DFT results

| formula | symmetry | case | lab value | functional | remark | result |
|---|---|---|---|---|---|---|
| Ni5Ir | Amm2, #38 | - | - | DFT (r2SCAN) | - | net spin moment 0.76 μB per atom |
| Zn2CdTe3 | C2221, #20 | neutral Cd-on-Zn antisite (site 1 of 2), 24-atom cell, chemical potentials of the pure elements | - | MACE-MPA-0 (machine-learned potential) | - | formation enthalpy 0.10 eV |
| tetragonal strontium hafnate | I4/mcm, #140 | substitutional C on the O site (6-fold site), 1 out of 18 | undoped SrHfO3 (cubic perovskite, Pm-3m): band gap = 6.1 eV | hybrid DFT (HSE06) | doubtful | calculated largest gap near E_F 1.818 eV |
| CuIr2Nb | I4/mmm, #139 | - | - | hybrid DFT (HSE06) | - | N(E) within ~0.2 eV of E_F 0.375 states/eV per atom; avg. Fermi velocity v_F 6.998 10⁵ m/s |
| NiMnSe2 | P-3m1, #164 | neutral Se monovacancy, 36-atom cell, chemical potentials of the pure elements | - | DFT (r2SCAN) | doubtful: the cell may not be fully relaxed | formation enthalpy 1.72 eV |
| layered perovskite strontium orthotitanate | - | substitutional Ce on the Sr site, 1 out of 10 | - | hybrid DFT (HSE06) | doubtful | total magnetic moment per cell 1.5 Bohr magnetons; max. atomic spin moment m_s 0.961 Bohr magnetons |
| Al6Mn | Cmcm, #63 | substitutional Sb on the Al site (site 1 of 3), 1 out of 24 | - | optB86b-vdW | - | N(E) within ~0.4 eV of E_F 0.309 states/eV per atom |
| tetragonal CsAuBr3 perovskite | I4/mmm | - | band gap = 1.6 eV (optical measurement) | B3LYP | - | calculated band gap 1.41 eV |
| MoW | - | thin (100)-oriented layer, ~8 Å thick | - | DFT (LDA) | - | N(E) within ~0.2 eV of E_F 1.099 states/eV per atom |
| HfSc2N2 | R-3m, #166 | substitutional Y on the Sc site, 1 out of 14 | - | SevenNet-0 (machine-learned potential) | - | substitution energy E_sub 0.55 eV |
| AgCl (silver chloride) | P42/mnm, #136 | - | AgCl (cubic, Fm-3m): formation enthalpy = -127 kJ/mol (293 K) | PET-OMat-S (machine-learned potential) | - | E_form -0.59 eV atom⁻¹ |
| Ga2Pt2Ca | - | thin (100)-oriented layer, thickness: approx. 8 Å, indexing: ordered cell, substitution: Sr for outermost Ca | - | hybrid DFT (HSE06) | - | vacuum work function 3.55 eV |
| RuAsO4 | I41md, #109 | substitutional N on the O site (next to 2 As and 1 Ru), 1 out of 16 | - | r²SCAN+D3(BJ)-ATM | - | substitution energy E_sub 2.55 eV |
| Mn4C | Pm-3m, #221 | neutral Mn monovacancy (12-fold site), 40-atom simulation cell, C-rich chemical potentials | - | DFT (r2SCAN) | doubtful: a reported test of magnetic order or of stability may not show what is said of it | formation enthalpy 1.70 eV |
| Sc2C3N6 | R-3c, #167 | substitutional Ga on the C site, 1 out of 12 | - | DFT (r2SCAN) | - | substitution energy E_sub 3.71 eV |
| Ga2In3Mg4 | C2/m, #12 | (110) facet, t_film = 8.0 Å | - | MS-B86bl | doubtful: it includes the strain energy of another functional's geometry | surface energy per unit area 0.61 J/m² |